Simulation summary

1. Bi2Ca3NaH (010) in Immm, 9.4 Å thick film: DFT (PBEsol) ionization potential (IP) 2.75 eV
2. Co3Ni in Pmmn: MACE-MPA-0 (machine-learned potential) ΔHf 0.00 eV per atom
3. HfPbSc2O6 in R3, Mg substitutional on Sc (Mg(Sc)) (site 2 of 2), 1 in every 8 substituted: r2SCAN meta-GGA lattice parameter along the a axis 5.532 Å, c-axis lattice parameter 14.61 Å, average bond length at the dopant site (6 nearest neighbors) 2.158 Å, change in average atomic volume -0.857 %
4. RuLiO3 (001) in P2_1/m, 7.1 Å thick film: r²SCAN+rVV10 surface formation energy 1.08 J/m^2
5. ScY3C2Se2 (11-20) in P3m1, 5.5 Å thick film: r²SCAN+D3(BJ)-ATM theoretical band-gap energy 0.57 eV
6. PdCo2Sc3 (110) in P4/mmm, 6.7 Å thick film: r²SCAN+rVV10 workfunction 4.06 eV
7. Zr4Mg5 (101) in I4/mmm, 7.6 Å thick film: r²SCAN+SOC workfunction 3.65 eV
8. tetratantalum hafnium pentacarbide in I4/mmm: DFT (PBEsol) atomic volume 11.2 Å³/atom
9. Rh2Ti2La in I4/mmm: BEEF-vdW density of states within about 0.4 eV of the Fermi energy 0.945 states/eV per atom
10. AuCaSb, (10-10) film, approximately 8 Å thick: WC CBM depth below vacuum 4.18 eV
11. Ga4NAs3 in Pm: r2SCAN meta-GGA lattice parameter along the a axis 6.228 Å, b 3.796 Å, c-axis lattice parameter 6.593 Å
12. Cu5RuTi6 in Cm, neutral H interstitial (H(i)), relative to the pure elements, supercell of 36 atoms: DFT (PBEsol) defect formation enthalpy ΔHf -0.76 eV
13. SnPtSc2 in P2_1/m, neutral Sc vacancy (V(Sc)) (next to 4 Pt, 5 Sc and 3 Sn), 32-atom simulation cell: HSE06 hybrid DFT density of states within about 0.4 eV of the Fermi energy 0.282 states/eV per atom
14. CoRuMoTi3 in P4mm, neutral antisite Co on the Ru sublattice (Co(Ru)), relative to the pure elements, supercell of 24 atoms: DFT-LDA (remark: doubtful: it includes the strain energy of another functional's geometry) defect formation enthalpy ΔHf 0.76 eV
15. Ca3Au8Sn3 in P-1, neutral Au vacancy (10-fold site), 28-atom cell, from the pure elements: DFT (PBEsol) defect formation enthalpy ΔHf 0.74 eV
16. Cu2Rh3CoMo2 in C222: SevenNet-l3i5 (machine-learned potential) vt (polycrystal) 2.123 km s⁻¹, θD from elastic constants 300.1 K
17. Cu2Co4Nb3Ti in Amm2: vdW-DF2 density of states within about 0.4 eV of the Fermi energy 0.877 states/eV per atom
18. CoRu3V4 (110) in P4/mmm, 6.3 Å thick film: DFT (PBEsol) density of states within about 0.2 eV of the Fermi energy 1.038 states/eV per atom, DOS spin polarization near EF 9.22 %, largest single-site spin moment (m_max) 1.012 μ_B
19. MoTa2 in P-3m1: EAM (force field) elastic constant C44 72.14 GPa, Poisson's ratio from the Hill-averaged bulk and shear moduli 0.330, polycrystalline longitudinal elastic wave velocity vl 4.608 km s⁻¹, vt (polycrystal) 2.320 km s⁻¹, θD from elastic constants 300.5 K
20. HfS3 in P21/m, Lu substituting for Hf, 1 in 8: r²SCAN+D3(BJ)-ATM substitution energy E_sub 0.61 eV
21. Cd3Mg2Se5 in Cm, Bi substitutional on Se (Bi(Se)) (site 1 of 5), 1 in every 15 substituted: r²SCAN+D3(BJ) (remark: doubtful: it includes the strain energy of another functional's geometry) substitution energy E_sub 3.17 eV
22. RbCsTe in P4/nmm, Se substitutional on Te (Se(Te)), 1 in every 8 substituted: HSE06 hybrid DFT substitution energy E_sub -0.02 eV
23. Al4CoSc2Ge2 in I4/mmm: PET-OMat-S (machine-learned potential) bulk modulus B 91 GPa
24. ZnSc2Mg in P4/mmm, neutral antisite Sc on the Mg sublattice (Sc(Mg)), 32-atom simulation cell: optPBE-vdW density of states within about 0.4 eV of the Fermi energy 1.107 states/eV per atom
25. Co2NiCu in R3m, (11-20) surface, 7.4 Å film: r2SCAN meta-GGA theoretical band-gap energy 0.00 eV
26. NaCl-type dysprosium monosulfide: HSE06 hybrid DFT (remark: not the ground state) theoretical band-gap energy 0.00 eV
27. gallium diiodide in Cm: rVV10 theoretical widest band gap in the vicinity of the Fermi level 1.881 eV, theoretical HOMO-LUMO gap 1.881 eV
28. Ta2MnF12 in P-1, sheet, N = 2 layers: r²SCAN+rVV10 ionization potential (IP) 7.43 eV
29. InGa2As3 in C2, (100) surface, 6.1 Å film: DFT (PBEsol) surface formation energy 0.67 J/m^2
30. magnesium tin nitride in I-42d: DFT-LDA theoretical direct band gap 1.125 eV [experiment: MgSnN2 (alloy, Fm-3m): band gap = 2.3 eV]
31. Cu9NiPt2 in Cmmm, neutral antisite Ni on the Cu sublattice (Ni(Cu)) (site 2 of 4), relative to the pure elements, supercell of 24 atoms: rMS-RPBEl (remark: doubtful: it includes the strain energy of another functional's geometry) defect formation enthalpy ΔHf 0.28 eV
32. V2Se3, sheet: HISS (remark: doubtful: the k-points may have missed a band edge, or a crossing of bands) ionization potential (IP) 5.36 eV